At the DFT (r2SCAN) level, Ru3Ir2Co (P-3m1) shows a density of states within about 0.2 eV of the Fermi energy of 0.978 states/eV per atom, an electron spin polarization in an energy window around EF of -6.44 % and a highest spin magnetic moment among all atomic sites of 1.896 μ_B. According to WC, HfZr2Al2N5 (R-3m) has a calculated Eg of 0.0 eV. According to DFT (LDA), Zr2TiMoTe8 (P2/m) has a calculated Eg of 0.0 eV. At the PBE+U level, CsMnAs3O9 (R3) shows a V/N of 20 Å³ per atom. At the PET-OMat-S (machine-learned potential) level, In5GaSb6 (Pm) shows a min. optical phonon freq. at Γ (imag. as negative) of 25.37 cm-1. At the DFT (r2SCAN) level, ScMn2O4 (Imma) shows a magnetic moment per atom of 0.0 μB/atom. According to DFT (LDA), CdZn4Se5 (I-4m2) (-1.2% biaxial strain in the (001) plane) has an electron band mass of 0.08 mₑ. At the DFT (r2SCAN) level, AgCuSn (I4/mmm) shows a density of states within about 0.2 eV of the Fermi energy of 0.305 states/eV per atom. At the PBEsol+D3(BJ) level, tetragonal barium peroxide (I4/mmm) shows an electron band mass of 0.56 mₑ. At the DFT (r2SCAN) level, PbGe (P6_3mc) (+1.5% biaxial strain parallel to (11-20), zero out-of-plane strain) shows a density of states within about 0.2 eV of the Fermi energy of 0.125 states/eV per atom, an E(ε) − E(0) of 3.893 meV per atom and an average in-plane stress (tensile positive) of 1.434 GPa. At the DFT-PBEsol level, TiGeO4 (P2_1/c) (uniaxial ε_[100] = -4.5%, ε⊥ = 0) (remark: without LO-TO splitting) shows a highest optical phonon frequency at Γ of 847 cm-1. At the DFT-PBEsol level, In2Ga3Al3N8 (Pm) shows an electron band mass of 0.18 mₑ. According to DFT-PBE, CaFe2HfO6 (R32) (at 3 GPa) has a magnetic moment per atom of 0.6 μB/atom. According to DFT-PBE, TiZr2NbN4 (Cmmm) has a formation energy per atom of -1.7 eV/atom. In the lab, TiO2 (anatase, I41/amd) shows an electron mass of 1 m_e (smallest effective mass, slightly oxygen-deficient). At the TPSS level, TiO2 (P6222) shows an electron band mass of 1.18 mₑ. According to DFT (r2SCAN), Zn5S3SeTe (Imm2) has a formation energy per atom of -0.8 eV/atom. According to DFT-PBEsol, Pb3SnTi2O9 (Cmmm) (remark: without LO-TO splitting) has a highest optical phonon frequency at Γ of 773 cm-1. According to HSE06@PBE, Sr2HfSnO6 (P4/mmm) has a calculated Eg (direct) of 4.826 eV. At the PET-OMat-S (machine-learned potential) level, Sc3Al2N5 (R-3m) shows a V/N of 10 Å³ per atom. At the SCAN level, ScCd3C (Pm-3m) shows a density of states within about 0.2 eV of the Fermi energy of 0.415 states/eV per atom. According to SevenNet-0 (machine-learned potential), CaCuP (P63/mmc) (+1% biaxial strain in the (0001) plane) has an E(ε) − E(0) of 2.062 meV per atom and an average in-plane stress (tensile positive) of 1.747 GPa. When NaCuSe (P4/nmm) is measured, the volume is 19.11 Å³/atom (diffraction). According to PET-OMat-S (machine-learned potential), NaCuSe (P4/nmm) has a V/N of 19 Å³ per atom. According to rigid-ion Morse (force field), MgZnO2 (P3m1) (pressure: 16 GPa) has a V/N of 10 Å³ per atom. According to hybrid DFT (HSE06), PbHg2ZnTe4 (Pmm2) (+1% biaxial strain in the (001) plane) has a calculated Eg (direct) of 1.232 eV.